Calculated properties

The (100) surface of TiNb3C2N2 (I4/mmm) (6.6 Å film) was studied in optB88-vdW, where its density of states within about 0.2 eV of the Fermi level equals 0.445 states/eV per atom.
The (11-20) surface of LaFe2Si (R3m) (5.9 Å film) was studied in DFT-PBEsol, where its density of states within about 0.2 eV of the Fermi level equals 0.907 states/eV per atom, its spin polarisation near the Fermi level equals 2.61 % and its largest spin moment on one atom equals 1.956 μB.
A film with its surfaces parallel to the (100) planes of AlGaZn2La (thickness ≈ 10 Å, indexed as {100} in the underlying tetragonal cell, In substituted for the outermost Al) was studied in hybrid DFT (HSE06) (remark: doubtful), where its density of states within about 0.2 eV of the Fermi level equals 0.463 states/eV per atom.
Ti3In (Fm-3m) was studied in r2SCAN-L, where its density of states within about 0.2 eV of the Fermi level equals 0.965 states/eV per atom, its mean Fermi velocity equals 2.372 10⁵ m/s, its spin polarisation near the Fermi level equals -22.09 % and its largest spin moment on one atom equals 1.251 μB.
WNb (111) (Fd-3m) (11.1-Å-thick slab) was studied in DFT-PBEsol, where its density of states within about 0.2 eV of the Fermi level equals 0.878 states/eV per atom.
NiPd4Fe4 (001) (I4/mmm) (5.4-Å-thick slab) was studied in HISS (remark: doubtful: the run may have ended in a false, metastable or unconverged electronic or spin state), where its density of states within about 0.2 eV of the Fermi level equals 0.271 states/eV per atom and its spin polarisation near the Fermi level equals -2.36 %.
Within DFT (r2SCAN), AgSr4 (001) (I4/m) (4.0-Å-thick slab) (remark: doubtful) is found to have a density of states within about 0.2 eV of the Fermi level of 0.697 states/eV per atom.
Al4Ga2La (100) (Cmmm) (4.2-Å-thick slab) was studied in DFT (r2SCAN) (remark: doubtful), where its density of states within about 0.2 eV of the Fermi level equals 0.393 states/eV per atom.
The (110) surface of LiNi2Si (Fm-3m) (3.9 Å film) was studied in r2SCAN+rVV10, where its density of states within about 0.2 eV of the Fermi level equals 0.311 states/eV per atom.
CrMo2WN4 (11-20) (P-6m2) (7.0-Å-thick slab) was studied in hybrid DFT (HSE06), where its density of states within about 0.2 eV of the Fermi level equals 0.251 states/eV per atom.
Within DFT-PBEsol, the (110) surface of BaLa2Zn3 (P4/mmm) (10.7 Å film) (remark: doubtful) is found to have a density of states within about 0.2 eV of the Fermi level of 0.873 states/eV per atom.
Within DFT (r2SCAN), Rh7Nb3 (C2/m) is found to have a density of states within about 0.2 eV of the Fermi level of 0.684 states/eV per atom.
Cu6Co (R-3m) was studied in DFT-PBEsol, where its density of states within about 0.2 eV of the Fermi level equals 0.493 states/eV per atom, its spin polarisation near the Fermi level equals -35.61 %, its shear modulus (Hill average) equals 67.33 GPa, its Young's modulus (Hill average) equals 179.3 GPa, its elastic constant C11 equals 297.4 GPa and its elastic constant C12 equals 133.3 GPa.
MgCa2Ba (P4/mmm) was studied in hybrid DFT (HSE06), where its density of states within about 0.2 eV of the Fermi level equals 1.001 states/eV per atom and its mean Fermi velocity equals 3.483 10⁵ m/s.
Within hybrid DFT (HSE06), WTa2B2 (100) (P4/mbm) (9.1-Å-thick slab) is found to have a density of states within about 0.2 eV of the Fermi level of 0.340 states/eV per atom.
BiSc2O2 (101) (I4/mmm) (10.5-Å-thick slab) was studied in DFT (LDA) (remark: doubtful), where its density of states within about 0.2 eV of the Fermi level equals 0.108 states/eV per atom.
Y3Mg2 (110) (P4/mmm) (10.4-Å-thick slab) was studied in DFT (r2SCAN), where its density of states within about 0.2 eV of the Fermi level equals 1.262 states/eV per atom.
Within DFT (r2SCAN), FeB (Cmcm) is found to have a density of states within about 0.2 eV of the Fermi level of 0.530 states/eV per atom, a mean Fermi velocity of 3.733 10⁵ m/s, a spin polarisation near the Fermi level of -46.44 % and a largest spin moment on one atom of 1.850 μB. As measured, FeB (Pnma) has an ordered moment of 1.1 μB (for Fe, 4 K, magnetisation).
Within GAM, Ge3Te4 (001) (C2/m) (12.4-Å-thick slab) is found to have a density of states within about 0.2 eV of the Fermi level of 0.398 states/eV per atom.
InLa2Ge (Amm2) was studied in hybrid DFT (HSE06), where its density of states within about 0.2 eV of the Fermi level equals 0.793 states/eV per atom and its mean Fermi velocity equals 2.846 10⁵ m/s.
Within DFT (r2SCAN), Ti2VC3 (I4/mmm) is found to have a density of states within about 0.2 eV of the Fermi level of 0.339 states/eV per atom.
CrW (001) (P4/nmm) (6.0-Å-thick slab) was studied in HSE12s, where its density of states within about 0.2 eV of the Fermi level equals 0.829 states/eV per atom.
Within DFT-PBEsol, a film with its surfaces parallel to the (101) planes of Ga2PdSc3 (slab thickness ca. 9 Å, Miller indices {310} in the underlying cubic lattice, Al substitution at the outermost Ga positions) is found to have a density of states within about 0.2 eV of the Fermi level of 0.856 states/eV per atom.
AlB2-type MgB2 (10-11) (12.7-Å-thick slab) was studied in DFT (LDA), where its density of states within about 0.2 eV of the Fermi level equals 0.246 states/eV per atom.
Within r2SCAN+D3(BJ), the (110) surface of Hf5Zn (P4/mmm) (4.4 Å film) is found to have a density of states within about 0.2 eV of the Fermi level of 1.209 states/eV per atom.
Within optPBE-vdW, W2Ta (C2/m) is found to have a density of states within about 0.2 eV of the Fermi level of 0.412 states/eV per atom.
NpSi (001) (Cmcm) (6.8-Å-thick slab) was studied in hybrid DFT (HSE06), where its density of states within about 0.2 eV of the Fermi level equals 0.815 states/eV per atom.
Within r2SCAN+SOC, Ga2PtIrBa (P4/nmm) is found to have a density of states within about 0.2 eV of the Fermi level of 0.447 states/eV per atom.
InRh2La2 (100) (P4/mbm) (11.4-Å-thick slab) was studied in DFT-PBEsol, where its density of states within about 0.2 eV of the Fermi level equals 0.615 states/eV per atom.
Sn4In2PdSr2 (I4/mmm) was studied in SG4, where its density of states within about 0.2 eV of the Fermi level equals 0.539 states/eV per atom.
A film with its surfaces parallel to the (100) planes of PdMgSr (about 8 Å thick, with nickel in place of the outermost palladium) was studied in DFT (r2SCAN), where its density of states within about 0.2 eV of the Fermi level equals 0.438 states/eV per atom.
Within TASK, CrMo (Cmmm) is found to have a density of states within about 0.2 eV of the Fermi level of 0.657 states/eV per atom and a mean Fermi velocity of 6.348 10⁵ m/s.